Calculated properties

Li3O(NO2) in Amm2, No. 38 / r2SCAN / mass per unit volume: 2.14 g cm⁻³ / decomposition energy ΔEd (compound minus competing phases): 192 meV/atom / cohesive energy per atom: 3.85 eV atom⁻¹
Sr2PdH4 in I4/mmm, No. 139, temperature: 600, bands: hse06, doping: 20 / r²SCAN's bands fitted to HSE06's (with spin-orbit coupling) / band gap Eg used in the calculation (HSE06 including spin–orbit interaction, overlap counted as negative): 1.29 eV
Ti3In4 in P4/mbm, No. 127 / PBEsol / magnetization M: 0.00 μ_B/atom
CaHo3Ni4B16 in P4/nmm, No. 129 / r2SCAN / E_form: -0.60 eV atom⁻¹
BaBe2(PO4)2 in P-3, No. 147 / r2SCAN / electronic part of the relative permittivity (εel): 2.55 / lowest optical phonon frequency at Γ: 55 cm^-1 / maximum phonon frequency ω_max at Γ (with NAC): 1389 cm^-1
NbFePt2 in P4/mmm / r2SCAN / largest site-resolved magnetic moment: 3.33 μ_B / magnetization: 0.00 T / absolute DOS spin polarization at EF: 0.0 % / FM stabilisation energy against the most favourable competing order: -25.4 meV per magnetic atom
TcIrSi2 in Fm-3m / r2SCAN / E_form: -0.57 eV atom⁻¹
Zn3Ga2Se6 in R3, No. 146 / strained cells' levels (r²SCAN, without spin-orbit coupling) / hole deformation potential: 1.5 eV
Y2GeCl2 in R-3m, No. 166, temperature: 600, bands: hse06, doping: 20 / Boltzmann transport at a constant relaxation time (r²SCAN's bands fitted to HSE06's, with spin-orbit coupling) / S (p-type, 10²⁰ cm⁻³, 600 K, constant τ): 252 uV/K / hole m*_cond at p = 10²⁰ cm⁻³ and 600 K: 1.18 m₀ / p-type Fermi surface complexity factor Nv*K* at 10²⁰ cm⁻³ and 600 K: 1.6 / (S²σ)_max for hole doping (CRTA, τ = 10 fs, T = 600 K): 23.0 μW/(cm K²) / p-type PF_max (best axis, 600 K, τ = 10 fs): 34.6 μW/(cm K²) / thermoelectric power factor (PF) anisotropy ratio, best/worst axis, with hole doping optimised for the best axis (T = 600 K): 673.1
NbTeI in C2/m, No. 12 / r²SCAN+rVV10 / mean atomic volume: 29.1 Å3/atom
NaSbO2 in C2/c, No. 15 / r2SCAN / effective hole mass mh* along the direction of largest mass: 3.13 m₀ / VB1–VB2 splitting at the VBM: 1.06 eV / minimum energy separation to the next conduction band for states near the CBM: 1.59 eV / smallest separation ΔE_min to the next band for near-edge hole states: 0.71 eV
MgCl2 in Pnma / HSE06 / mean atomic volume: 22.8 Å3/atom [expt.: MgCl2 (P-3m1): volume 22.68 Å³/atom (diffraction)]